In the lab, unstrained Ga (α, Cmce) shows a density of 5.9 g/cm³. We ran PBE on Ga-II in I-43d, cubic (ε_[110] = -3%, uniaxial) and found that its mass per unit volume is 6.138 g/cm3, its avg. NN distance rNN is 2.817 Å, its shortest bond length from Ga to its first coordination sphere is 2.817 Å, its largest Ga–ligand distance in the first coordination shell is 2.881 Å and its average strain perpendicular to the loading direction is 1.351 %.

When triclinic As1 Cd4 Cl2 P1 in P1, triclinic is calculated with PET-OMat-S+D3(BJ) (machine-learned potential), the compression modulus is 20 GPa.

When a 2D sheet of Ni1 O1 is calculated with PBEsol, the workfunction is 4.88 eV.

When WPtS2Se2 in C2/m (at 3 GPa) is calculated with r2SCAN, the electronic DOS in a window of about ±0.2 eV centered on the Fermi energy is 0.426 states/eV per atom.

When Au3Cu3Sn2 in Amm2 (-3% uniaxial strain along [010]) is calculated with r2SCAN, the average volume per atom is 16.9 Å³ per atom.

In the lab, unstrained Te1 Tl1 (I4/mcm) shows a volume of 32.37 Å³/atom (diffraction). When tetragonal Te1 Tl1 in I4/mcm, tetragonal (biaxial ε∥ = +1%, (100) plane) is calculated with MACE-MPA-0 (machine-learned potential), the average volume per atom is 35.1 Å³ per atom.

When monoclinic O5 Sn1 W1 in C2, monoclinic is calculated with PET-OMat-S+D3(BJ) (machine-learned potential), the G_VRH is 70.11 GPa, the VRH-averaged elastic modulus E is 178.1 GPa, the VRH Poisson's ratio is 0.270, the polycrystalline longitudinal sound velocity is 5.457 km/s, the polycrystalline shear wave velocity is 3.062 km/s and the Debye temperature derived from elastic moduli is 441.5 K.

Measurements on unstrained SiC (3C, F-43m) find a hole mass of 0.45 m_e. We ran PBEsol on 3C-SiC in F-43m (+1% uniaxial strain along [110]) and found that its directionally averaged hole effective mass (harmonic mean) is 0.491 mₑ, its total energy per atom referenced to zero strain is 1.427 meV per atom and its uniaxial stress (tension positive) is 4.448 GPa.